Simulation summary

A Cd vacancy in Cd3BeSe4 (P-43m, No. 215) was studied in r2SCAN+rVV10 with HSE06 band edges (remark: further charges may be stable), where its E(0/2+) - E_VBM equals 0.36 eV, its E_CBM - E(0/2+) equals 1.76 eV, its E(2-/1-) - E_VBM equals 1.12 eV and its E_CBM - E(2-/1-) equals 1.00 eV.
As measured, V2O3 (C2/c) has a volume of 10.01 Å³/atom (diffraction). V2O3 (C2/c, No. 15) was studied in r2SCAN+U, where its V/N equals 10.1 Å^3/atom.
Within r2SCAN, a self-trapped hole polaron in Ba2Si5N8 (Pmn21, No. 31) is found to have an EST of 0.42 eV, a level position above the VBM of 1.24 eV and a structural distortion energy ΔE_dist of 0.82 eV.
Cu migration by the interstitial mechanism in AlAs (zinc-blende, charge +1) was studied in CCSD(T) embedded in RPA+ (remark: The region's orbitals weren't clearly set apart from the rest in both structures, so the two regions may not be alike), where its E_mig for diffusion in three dimensions equals 0.58 eV.
Within r2SCAN, the (211) surface of Cu2MgO4 (I41/a) (ending in O over O and MgO, from the bulk band edges) is found to have a valence band maximum below the vacuum level of 6.94 eV.
A P-for-Si substitution in Cu2BeSiSe4 (I-42m, No. 121) was studied in r2SCAN with HSE06 band edges, where its emission linewidth at 300 K for hole capture by the -1 charge state equals 0.26 eV.
Within r2SCAN with HSE06 band edges, a Se-for-Sb substitution in Nb2Ir2GaSb (I-42d, No. 122) (optimal growth conditions for forming the defect) (remark: further charges may be stable) is found to have a formation energy in the +1 charge state with the Fermi level at the valence band maximum of 0.60 eV and a formation energy in the 0 charge state with the Fermi level at the valence band maximum of 1.57 eV.
A dilute Mn dopant in L10 NiPt (P4/mmm, No. 123) was studied in r2SCAN (remark: it replaces Ni), where its E_sol at the solubility limit equals 0.19 eV, its volume change ΔV equals 3.6 Å³ per solute atom and its μ_solute equals 3.8 μB.
Within r2SCAN with HSE06 band edges, a F-for-O substitution in double perovskite Ba2TmNbO6 (remark: further charges may be stable) is found to have a zero-phonon line energy E_ZPL for capture of a hole by the defect with charge 0 of 3.95 eV, a lattice reorganization energy λ (h⁺ capture, initial q = 0) of 0.92 eV, an average phonon energy ⟨ħω⟩ for hole trapping at a defect of charge 0 of 80 meV, a classical activation barrier to radiationless hole capture at a centre of charge 0 of 2.50 eV, an emission maximum assuming radiative hole capture by a center of charge 0 of 3.03 eV and an emission linewidth at 300 K for hole capture by the 0 charge state of 0.67 eV.
Within r2SCAN, K2VO2F3(100) (Pnma, No. 62) (terminated by a half layer of F, with KF beneath, from the bulk band edges) is found to have a conduction band minimum below the vacuum level of 2.93 eV.
A Zr-for-Er substitution in ErCuS2 (Pnma, No. 62) was studied in DD-RSH-CAM (remark: further charges may be stable; 4f levels left out), where its E(0/1+) - E_VBM equals 2.11 eV, its E_CBM - E(0/1+) equals 0.94 eV, its E(1-/0) - E_VBM equals 2.87 eV and its E_CBM - E(1-/0) equals 0.18 eV.
A Nb-for-W substitution in Cu2WO4 (P-1, No. 2) (2i Wyckoff site with reduced coordinates (0.35, 0.64, 0.77)) was studied in r2SCAN with HSE06 band edges (remark: further charges may be stable), where its number of singly occupied orbitals in the 0 charge state equals 1 and its number of singly occupied orbitals in the -1 charge state equals 0.00.
Sn on In's site next to a vacancy of Zn in InGaZnO4 (P2/m) (an ordered alloy) was studied in HSE06 (remark: Sn_In–v_Zn can rearrange into a lower defect; the host may rearrange around v_Zn(0)), where its binding energy Eb for neutral pair from neutral constituents (positive means attraction) equals 2.19 eV.
Within r2SCAN with HSE06 band edges, Li3SbO4 (P2/c) is found to have an n-type pinning energy below the conduction band minimum of 0.51 eV.
Within r2SCAN+rVV10, C8H8DyNO9(110) (P-1, No. 2) (O-terminated, with 3 H beneath, from the bulk band edges) (remark: 4f levels left out) is found to have a valence band maximum below the vacuum level of 6.36 eV.
A Si interstitial in X2 phase Y2SiO5 was studied in r2SCAN with HSE06 band edges, where its E(2+/4+) - E_VBM equals 3.07 eV, its E_CBM - E(2+/4+) equals 3.44 eV, its E(0/2+) - E_VBM equals 4.46 eV, its E_CBM - E(0/2+) equals 2.05 eV, its E(2-/0) - E_VBM equals 5.24 eV and its E_CBM - E(2-/0) equals 1.27 eV.
Within r2SCAN, La2NiRhZn4(010) (Amm2, No. 38) (La2NiRhZn4-terminated, with La2NiRhZn4 beneath) is found to have an outward shift δz of outer Rh atoms with respect to mid-slab of -0.14 Å, an outward shift δz of outer La atoms with respect to mid-slab of -0.04 Å and an outward shift δz of outer Ni atoms with respect to mid-slab of -0.21 Å.
A N-for-O substitution in Y2OS2 (P21/c, No. 14) (optimal growth conditions for forming the defect) was studied in r2SCAN with HSE06 band edges, where its midgap formation energy equals 0.74 eV.
Within r2SCAN, a neutral In vacancy in In2AsSe (R-3m, No. 166) (In-rich conditions) is found to have a formation energy before geometry optimization of 1.27 eV.
A S vacancy in Dy2OS2 (Pnma, No. 62) (4c site (0.4, 0.25, 0.01), most favorable growth conditions for this defect) was studied in r2SCAN with HSE06 band edges (remark: further charges may be stable), where its formation energy in the +2 charge state with the Fermi level at the valence band maximum equals -2.54 eV, its formation energy in the +1 charge state with the Fermi level at the valence band maximum equals -0.52 eV and its formation energy in the 0 charge state with the Fermi level at the valence band maximum equals 2.22 eV.
A P-for-Se substitution in BiSe2 (C2/m, No. 12) (4i Wyckoff site with reduced coordinates (0.39, 0, 0.93)) was studied in r2SCAN+rVV10 with HSE06 band edges, where its E(1-/3+) - E_VBM equals 0.38 eV and its E_CBM - E(1-/3+) equals 0.65 eV.
Within r2SCAN+U, FeB4O7 (P21/m) is found to have a formation energy from the elements of -2.46 eV/atom.
The (120) surface of Gd2WO6 (P212121) (ending in 2 O over O) was studied in r2SCAN, where its Gd magnetic moment (topmost sites, within atomic spheres) equals 6.81 μB.
The (101) surface of BaCu9Ge4 (I4/mcm) (ending in Cu2Ge over Cu2Ge and Cu) was studied in r2SCAN, where its vacuum work function equals 4.65 eV.